Simulation summary

PET-MAD-S 1.6+D3(BJ) (machine-learned potential) predicts that PN2F5 (P1) has a lowest zone-center optical phonon frequency (negative if imaginary) of 17.20 1/cm.

GLLB-SC gives In4Ga2Se5S (P3m1) (at p = 2 GPa) an electron band mass of 0.13 m0.

HSE06+BSE gives MgHfN2 (P3m1) ((11-20) biaxial strain, ε∥ = -1.5%, ε⊥ = 0) an Eb (lowest direct exciton) of 0.454 eV, a lowest dipole-allowed exciton energy of 3.920 eV and an index of refraction n at a wavelength of 589 nm accounting for electron-hole attraction of 2.731.

HSE06+D3(BJ) predicts that C14H8Se2 (P21/c) (+2% biaxial strain in the (100) plane) has an electron band mass of 2.07 m0.

PBE0 predicts that NaBrF2 (R-3m) (at 10 GPa) has a computed smallest valence-to-conduction band gap at the same k-point of 3.255 eV.

hybrid DFT (HSE06) predicts that Mg6TiO8 (Fm-3m) (+1% uniaxial deformation along [001]) (remark: without LO-TO splitting) has an ω_max(Γ) of 684 1/cm.

DFT (LDA) predicts that SrAg2Pd (Cmcm) (remark: doubtful: it includes the strain energy of another functional's geometry) has an enthalpy of formation of -0.28 eV/atom.

HISS predicts that Sr2ZrTiO6 (Fm-3m) has an electron band mass of 0.60 m0.

DFT (r2SCAN) predicts that HfCo2Al (P4/mmm) has a DOS near EF (about ±0.4 eV) of 0.339 states/eV per atom, an electron spin polarization in an energy window around EF of 57.47 % and a largest local spin magnetic moment μ_spin of 0.841 μB.

PET-OMAD-S (machine-learned potential) gives Be4Mg2SeTe5 (Cm) an enthalpy of formation of -0.53 eV/atom.

HSE03 gives Mo2WCo3AlGe2 (Pm) a DOS near EF (about ±0.2 eV) of 0.626 states/eV per atom.

PET-OMat-S (machine-learned potential) gives WTaMoCo5 (Cm) a K0 of 240 GPa.

Measurements on BaCrO4 (Pnma) find a band gap of 2.63 eV. hybrid DFT (HSE06) predicts that barium chromate(VI) (I41/a) has a computed smallest valence-to-conduction band gap at the same k-point of 3.969 eV.

DFT-PBEsol gives PdNi4Ag (F-43m) a DOS near EF (about ±0.2 eV) of 1.517 states/eV per atom.

DFT-PBEsol gives HgPd2Ag (Fm-3m) an average volume per atom of 16.2 Å³ per atom.

MS0 gives Ge2C3 (C2/m) an electron band mass of 0.64 m0.

PET-OMat-S (machine-learned potential) predicts that Al8N2P4SbAs (Fmm2) has an average volume per atom of 18.8 Å³ per atom.

Experiment gives C16H10HgN4S4 (C2) at ambient pressure a volume of 12.51 Å³/atom (105 K, diffraction). rVV10 predicts that C16H10HgN4S4 (C2) (at p = 2 GPa) has an average volume per atom of 11.0 Å³ per atom.

hybrid DFT (HSE06) predicts that Mo2CrMn (Fm-3m) has a computed bandgap of 0.00 eV.

When MoSi2 (P6422) is measured, the density is 6.29 g/cm³ (C40, hexagonal, X-ray) and a = 4.605 Å (CrSi2 type (C40), high-temperature). DFT-PBEsol gives beta-moly disilicide a D_calc of 6.345 g/cm³, a ⟨dNN⟩ of 2.554 angstrom, a lattice parameter a of 4.580 angstrom, a c lattice constant of 6.573 angstrom and an average Mo-site bond length (10 nearest neighbors) of 2.612 angstrom.

SevenNet-0 (machine-learned potential) gives Cu2TiN2 (P-3m1) a shear modulus (VRH average) of 50.78 GPa, a Young's modulus (Voigt–Reuss–Hill average) of 137.3 GPa, a C11 of 262.2 GPa, a C12 of 147.7 GPa, a C13 of 110.2 GPa and a C33 of 178.4 GPa.

BLYP gives MnAg3 (Pm-3m) (remark: not the ground state) an enthalpy of formation of 0.18 eV/atom.

DFT-PBEsol gives hafnium zirconate (I41/a) (under biaxial strain of +1% in the (001) plane) (remark: without LO-TO splitting) an ω_max(Γ) of 683 1/cm.

Hartree-Fock predicts that CsKGe2H6 (Pm) has a computed smallest valence-to-conduction band gap at the same k-point of 8.836 eV.